First-principles data

* Ti5O9 [#2], manganese substitutional on titanium (site 1 of 6), 1 out of 10: PBEsol density of states within about 0.4 eV of the Fermi level 0.479 states/eV per atom, spin polarisation near the Fermi level -22.43 %, net spin moment of the cell 3.258 μB, largest spin moment on one atom 3.685 μB
* HfZrSbAs [#186], titanium substitutional on zirconium, 1 out of 8: r2SCAN+SOC density of states within about 0.4 eV of the Fermi level 0.311 states/eV per atom
* PtCuBi2 [#164]: PBEsol volume 21.8 Å³ per atom
* Sc5ZrAu4(110) surface [#123], 9.4-Å-thick slab: HSE06 theoretical band gap 0.00 eV
* ilmenite NiTiO3 [#148]: N12 (remark: not the ground state) largest spin moment on one atom 1.475 μB [measured: ordered moment 2.25 μB (powder, for Ni, neutron diffraction)]
* BaSn2Te3 [C2/c], (010) surface, 9.9 Å film: HSE06 theoretical band gap 1.27 eV
* Ca2Ag5Zn5 [#47], neutral calcium on the silver site (next to 5 Ag, 3 Ca and 4 Zn), 24-atom supercell: LDA density of states within about 0.4 eV of the Fermi level 0.426 states/eV per atom
* Sr2CuWO6(100) surface [#87], 8.0-Å-thick slab: PBEsol work function 5.35 eV
* Ti2AlC MAX phase [P63/mmc], Mo substituting for Ti, 1 in 16: PBEsol density of states within about 0.4 eV of the Fermi level 0.402 states/eV per atom
* YNb2B6(10-10) surface [#191], 4.7-Å-thick slab: PBEsol+DMFT largest lasting moment of a d shell in the paramagnet 0.116 μB, largest instantaneous moment of a d shell 1.702 μB, mass enhancement of the quasiparticles 1.076
* Ba2MgB2O6 [R-3m], Se substituting for O, 1 in 24: LDA (remark: doubtful: it includes the strain energy of another functional's geometry) substitution energy 6.18 eV
* W3Mo3Al2 [R32], neutral Mo vacancy, 32-atom cell, from the pure elements: OFR2 (remark: doubtful: it includes the strain energy of another functional's geometry) defect formation energy 3.59 eV
* MnBiO4 [#141]: LDA net moment 0.33 μB per atom
* Pd4Bi3(101) surface [#139], 10.4-Å-thick slab: PBEsol work function 4.36 eV
* In6TeS3Se2 [#8], nanosheet, layer count 2: PBE0@PBE (remark: doubtful) electron affinity 4.19 eV
* CaFeNiSi2 [I-4m2], (100) surface, 5.8 Å film: PBEsol density of states within about 0.2 eV of the Fermi level 0.617 states/eV per atom, spin polarisation near the Fermi level -21.09 %, largest spin moment on one atom 1.692 μB
* CaMgAg5 [I-4m2]: PBEsol elastic constant C44 19.64 GPa, Poisson's ratio (Hill average) 0.349, longitudinal speed of sound in a polycrystal 3.865 km/s, transverse speed of sound in a polycrystal 1.862 km/s, elastic Debye temperature 232.8 K
* Ni3V2O8 [Cmce], Pt substituting for Ni (site 2 of 2), 1 in 6: HSE12 (remark: doubtful: the cell isn't fully relaxed) theoretical widest gap near the Fermi level 2.419 eV, theoretical gap between filled and empty levels 2.419 eV, net spin moment of the cell 10 μB, largest spin moment on one atom 1.764 μB [measured: undoped Ni3V2O8 (Kagome staircase, Cmce): band gap 2.29 eV (single crystal, 300 K, optical absorption)]
* Ga3Al3SbP2As3 [#8]: GFN1-xTB (tight binding) bulk modulus 60 GPa
* Ca3GaO [#221], indium substitutional on gallium, 1 out of 8: LDA (remark: doubtful: it includes the strain energy of another functional's geometry) substitution energy -0.25 eV
* CaBe2N2(100) surface [#140], 11.1-Å-thick slab: r2SCAN surface energy 2.59 J/m²
* ZrNi2Cu(100) surface [#139], 5.7-Å-thick slab: r2SCAN density of states within about 0.2 eV of the Fermi level 0.927 states/eV per atom
* MgGa2Al2 [#139]: PET-OMat-S (machine-learned potential) (remark: without LO-TO splitting) top optical phonon 283 cm⁻¹
* ReAl12(001) surface [#204], 11.2-Å-thick slab: r2SCAN work function 4.00 eV
* FeAl2 [#227], tin substitutional on aluminum (14-fold site), 1 out of 16: BLYP density of states within about 0.4 eV of the Fermi level 0.649 states/eV per atom, net spin moment of the cell 0.009 μB, largest spin moment on one atom 0.004 μB
* Au6CuInSn8 [#164]: HSE06 (remark: doubtful) density of states within about 0.4 eV of the Fermi level 0.295 states/eV per atom
* Sc3RhPt3 [#148]: PBEsol density of states within about 0.4 eV of the Fermi level 0.499 states/eV per atom, shear modulus (Hill average) 27.73 GPa, Young's modulus (Hill average) 78.36 GPa, elastic constant C11 193.9 GPa, elastic constant C12 136.0 GPa, elastic constant C13 107.7 GPa
* pyrite-type SnO2 [#205], tellurium substitutional on tin, 1 out of 8: r2SCAN lattice constant a 5.141 Å, mean distance from the doped site to its 6 nearest neighbours 2.167 Å, change in volume per atom 2.347 %
* Sb2Se3S [Cm]: PET-OMat-S+D3(BJ) (machine-learned potential) energy of formation -0.24 eV per atom
* BaCaZn(110) surface [#129], 5.4-Å-thick slab: HSE06 (remark: doubtful: it includes the strain energy of another functional's geometry) surface energy 0.41 J/m²
* Ti4WC4N [#166], oxygen substitutional on nitrogen, 1 out of 4: r2SCAN lattice constant a 3.050 Å, lattice constant c 37.41 Å, mean distance from the doped site to its 6 nearest neighbours 2.208 Å, change in volume per atom 0.179 %
* CaPtSi(010) surface [#14], 11.5-Å-thick slab: r2SCAN mean distance to the nearest neighbour 2.535 Å, distance between the film's outermost nuclei 10.44 Å, shortest distance between two atoms 2.292 Å